formula & symmetry & case & functional & remark & top zone-centre optical mode [cm^-1] & experiment \\
\hline
MgBaPH & P6$_{3}$mc & - & PET-OMAD-S+D3(BJ) (machine-learned potential) & without LO-TO splitting & 1148 & - \\
GaCl & Cmcm & +1.6% uniaxial strain along [001] & PET-OMat-S+D3(BJ) (machine-learned potential) & doubtful: it relaxed to a cell whose proportions differ from the given one's by over 8%; without LO-TO splitting & 308 & - \\
Ag2Pt3Zn & P4/mmm & - & optB88-vdW & doubtful: the result may have an error that comes from the set-up or the analysis; without LO-TO splitting & 236 & - \\
9R-ZnS & R3m & - & DFT (r2SCAN) & without LO-TO splitting & 339 & ZnS (F-43m): highest zone-centre phonon 277 cm⁻¹ (Raman scattering at room temperature) \\
TaRhCu2 & I-4m2 & - & MACE-MPA-0 (machine-learned potential) & without LO-TO splitting & 189 & - \\
Bi$_{4}$YLa$_{3}$ & Cmmm & sheared by +2.25% between the [100] and [001] axes & DFT-PBEsol & without LO-TO splitting & 148 & - \\
carbon dioxide & R$\bar{3}$c & under 2 GPa & rVV10 & without LO-TO splitting & 2325 & CO2 (alpha-CO2 (cubic), Pa-3): highest zone-centre phonon 2344 cm⁻¹ (film, 65 K, infrared transmission spectroscopy) \\
AlRh$_{2}$Li & Fm$\bar{3}$m & in the unit cell of MnRh$_{2}$Al & DFT-PBEsol & without LO-TO splitting & 435 & - \\
Zn$_{3}$BaO$_{4}$ & Cmmm & - & DFT-PBEsol & without LO-TO splitting & 583 & - \\
MgHgTe2 & Pmn21 & at 3 GPa & DFT-PBEsol & without LO-TO splitting & 284 & - \\
Zn$_{3}$MgSe$_{2}$Te$_{2}$ & P3m1 & under 4 GPa & DFT (r2SCAN) & without LO-TO splitting & 337 & - \\
Mg2GeSn & I4/mmm & - & DFT-PBEsol & without LO-TO splitting & 219 & - \\
AlRuSc$_{2}$ & P4/mmm & under 1.5 GPa & AM05 & without LO-TO splitting & 306 & - \\
AgH$_{4}$WNS$_{4}$ & I$\bar{4}$ & - & rVV10 & without LO-TO splitting & 3240 & - \\
InCl$_{2}$Br & C2/m & sheared by +1.5% between the [010] and [001] axes & PET-OMat-S+D3(BJ) (machine-learned potential) & without LO-TO splitting & 269 & - \\
Ti$_{4}$Sc$_{2}$O$_{11}$ & C2/m & - & hybrid DFT (HSE06) & without LO-TO splitting & 965 & - \\
MoLu$_{2}$O$_{6}$ & I$\bar{4}$2m & - & PET-MAD-S 1.6 (machine-learned potential) & without LO-TO splitting & 943 & - \\
B2 InRh & - & - & DFT (r2SCAN) & without LO-TO splitting & 175 & - \\
BePb3S4 & I-42m & - & DFT (r2SCAN) & without LO-TO splitting & 408 & - \\
Mg$_{2}$CdO$_{3}$ & P3m1 & - & hybrid DFT (HSE06) & without LO-TO splitting & 627 & - \\
Mo$_{2}$V$_{5}$ & R$\bar{3}$m & in the unit cell of Nb$_{5}$Mo$_{2}$ & DFT-PBEsol & without LO-TO splitting & 186 & - \\
IrV$_{5}$ & Cmmm & - & DFT-PBEsol & without LO-TO splitting & 313 & - \\
ScGe2 & Cmcm & +1% biaxial strain in the (001) plane & HSE12s & without LO-TO splitting & 276 & - \\
MnCo4Ga3 & R-3m & -2.4% biaxial strain in the (0001) plane & DFT-PBEsol & without LO-TO splitting & 298 & - \\
InV$_{2}$ & I4/mmm & (001) plane strained biaxially by -2% & DFT (r2SCAN) & without LO-TO splitting & 309 & - \\
omega-phase titanium & - & uniaxial [1$\bar{1}$00] strain of -1.2% & spline MEAM (force field) & without LO-TO splitting & 214 & - \\
ordered ZnSe$_{0.25}$Te$_{0.75}$ & I$\bar{4}$2m & - & DFT-PBEsol & without LO-TO splitting & 203 & - \\
NbSr$_{2}$O$_{4}$ & I4/mmm & uniaxial [110] strain of -1% & MACE-MPA-0 (machine-learned potential) & without LO-TO splitting & 568 & - \\
Bi$_{2}$In$_{5}$Cs & P3m1 & in the unit cell of CsNa$_{5}$Bi$_{2}$ & DFT-PBEsol & without LO-TO splitting & 144 & - \\
Al$_{3}$Rh$_{2}$W & P4/mmm & - & DFT-PBEsol & without LO-TO splitting & 399 & - \\
IrAl7 & Cmmm & - & PET-OMAD-S (machine-learned potential) & without LO-TO splitting & 381 & - \\
AlSr$_{2}$O$_{3}$H & I4mm & under 12 GPa & DFT-PBEsol & without LO-TO splitting & 1078 & - \\